[DFT-PBEsol] ZnHgTe2 (P3m1, #156), (11-20) plane strained biaxially by +3%: total energy per atom referenced to zero strain = 13.04 meV atom⁻¹, mean in-plane normal stress in the tension-positive convention = 2.235 GPa
[DFT-r2SCAN] TiWGe2Si2 (F222, #22): average DOS within approximately ±0.4 eV of the Fermi level = 0.314 states/eV per atom
[MACE-MPA-0+D3(BJ) (machine-learned potential)] Cs3RbAs4H4 (P1, #1), at p = 3 GPa: frequency of the lowest Γ-point optical mode (negative values denote imaginary frequencies) = 42.75 cm-1
[DFT-HSE06] Cs3AuI2 (I4/mmm, #139): theoretical bandgap energy = 3.39 eV
[MACE-MPA-0 (machine-learned potential)] CeCuSi (P63/mmc, #194): volume per atom = 19.9 Å^3/atom; vs experiment: volume 20.44 Å³/atom (diffraction)
[PET-MAD-S 1.6 (machine-learned potential)] Li5AgH4At2 (C222): ΔEf = -0.49 eV atom⁻¹
[DFT-r2SCAN] MgZn4Se5 (R3m, #160): volume per atom = 23.4 Å^3/atom
[HSE03] CaMgZn2In (I-4m2), on the lattice of CaMgZn2Al: frequency of the lowest Γ-point optical mode (negative values denote imaginary frequencies) = 97.63 cm-1
[SCAN] B2 PdAl: average DOS within approximately ±0.2 eV of the Fermi level = 0.299 states/eV per atom, mean magnitude of the group velocity on the Fermi surface = 10.93 10⁵ m/s
[DFT-PBEsol] In4Al4P3As5 (Cm, #8): B0 = 68 GPa
[PET-OMat-S (machine-learned potential)] WP2 (C2/m), +3% biaxial strain in the (100) plane: frequency of the lowest Γ-point optical mode (negative values denote imaginary frequencies) = 124.8 cm-1
[DFT-r2SCAN] hexagonal lanthanum oxide, uniaxial strain ∥ [1-100]: +1.5%, transverse dimensions constant: εs = 28.4; vs experiment: unstrained La2O3 (P-3m1): static permittivity 30 (approximate value)
[DFT-r2SCAN] antiperovskite Sr3NSb: B0 = 50 GPa
[PBEsol+SOC] Ge4SSeTe2 (R-3m, #166) (remark: doubtful: the gap is so narrow that the bands may be crossed or inverted): theoretical bandgap energy = 0.10 eV
[r2SCAN+SOC] AgCu2Pt (I-4m2, #119): ΔEf = 0.00 eV atom⁻¹
[DFT-PBEsol] HfMnAuRh (F-43m): highest spin moment of any atom = 3.902 μB
[DFT-r2SCAN] MgSc3Co2 (P4/mmm, #123): volume per atom = 18.3 Å^3/atom
[DFT-HSE06] GaIn3N4 (Pmn21, #31): theoretical direct gap Eg,dir = 1.169 eV
[HISS+SOC] Ba2SSe (R-3m, #166), fixed Pb2SSe cell: theoretical bandgap energy = 2.47 eV
[DFT-PBEsol] GeSi11 (P3m1, #156): Debye characteristic temperature from elastic data = 578.1 K
[MACE-MPA-0 (machine-learned potential)] ZrNbRuN3 (P6322): volume per atom = 11.0 Å^3/atom
[DFT-r2SCAN] Rb2ZrCl2I4 (C2/m, #12), (001) plane strained biaxially by +0.5%: total energy per atom referenced to zero strain = 0.173 meV atom⁻¹, mean in-plane normal stress in the tension-positive convention = 0.141 GPa
[optB88-vdW] AuI (C2/m): theoretical bandgap energy = 1.04 eV
[DFT-r2SCAN] MgHg5Se4Te2 (P3m1), +2% biaxial strain in the (0001) plane: frequency of the lowest Γ-point optical mode (negative values denote imaginary frequencies) = 15.10 cm-1
[DFT-HSE06] Cd2GeSe4 (I-42m): theoretical direct gap Eg,dir = 2.382 eV
[PET-MAD-S 1.6 (machine-learned potential)] Mo5GeSi4 (P4/mmm, #123): stiffness matrix element C44 = 121.8 GPa, ν_VRH = 0.352, polycrystalline longitudinal elastic wave velocity vl = 6.045 km/s, polycrystalline shear wave velocity = 2.890 km/s, Debye characteristic temperature from elastic data = 401.4 K
[PET-OMAD-S (machine-learned potential)] Ag2AuSbTe4 (I-42m, #121): frequency of the lowest Γ-point optical mode (negative values denote imaginary frequencies) = 20.34 cm-1
[DFT-r2SCAN] NbMo3 (Immm), at 8 GPa: frequency of the lowest Γ-point optical mode (negative values denote imaginary frequencies) = 185.4 cm-1
[GFN1-xTB (tight binding)] Al4NP3 (P-4m2, #115): volume per atom = 19.1 Å^3/atom
[PET-OMat-S (machine-learned potential)] Nb2WMo2 (I4/mmm, #139): frequency of the lowest Γ-point optical mode (negative values denote imaginary frequencies) = 103.0 cm-1
[DFT-HSE06] rock-salt lead selenide (Fm-3m, #225), shear strain of +1.5% between the [110] and [001] directions: theoretical direct gap Eg,dir = 0.777 eV, total energy per atom referenced to zero strain = 0.393 meV atom⁻¹, τ_shear = 0.286 GPa; vs experiment: unstrained PbSe (rocksalt, Fm-3m): smallest direct gap 0.29 eV (300 K, direct)
[TM] VCr2 (I4/mmm, #139): ΔEf = -0.06 eV atom⁻¹